Calculated properties

- Mo₆RuNi (space group No. 200): MACE-MPA-0 (machine-learned potential) volume 15 Å³/atom
- BaPtGa₃ (space group No. 107): AM05 volume 21 Å³/atom
- Na₃Sr₃Zn₃BiAs₂ (space group No. 44): r2SCAN+D4 volume 26 Å³/atom
- CaMg₂In₂N₄ (space group No. 8): PET-MAD-S 1.6 (machine-learned potential) volume 14 Å³/atom
- Cs2Ba2AsSb (space group P4mm), at 0.5 GPa: DFT (PBEsol) volume 45 Å³/atom
- wurtzite BP, -2.4% strain applied along the [0001] axis: GFN1-xTB (tight binding) volume 12 Å³/atom; vs expt.: unstrained BP (F-43m): volume = 11.77 Å³/atom (diffraction)
- B19 MoRh, -1.2% strain applied along the [010] axis: DFT (PBEsol) volume 14 Å³/atom
- Fe₂CuAl₃ (space group No. 123), -0.75% strain applied along the [110] axis: r2SCAN meta-GGA volume 12 Å³/atom
- Ta₅Si (space group No. 166): HSE06 hybrid DFT volume 18 Å³/atom
- BeZnTe₂ (space group No. 31), -1.2% strain applied along the [001] axis: PET-MAD-S 1.6+D3(BJ) (machine-learned potential) volume 25 Å³/atom
- Ta₃Cr (space group No. 123), (100)-plane biaxial strain: -2%: MS1 volume 16 Å³/atom
- MnAl (space group No. 221), (111)-plane biaxial strain: +1%: HSE06 hybrid DFT volume 15 Å³/atom
- AgCd2GaSe4 (space group I-4): r2SCAN meta-GGA volume 27 Å³/atom
- Be4TeS3 (space group Pm): rVV10 volume 18 Å³/atom
- Ba₃AsBr₃ (space group No. 221): optB88-vdW volume 40 Å³/atom
- ScSeF (space group No. 12), (001)-plane biaxial strain: +1.5%: rVV10 volume 19 Å³/atom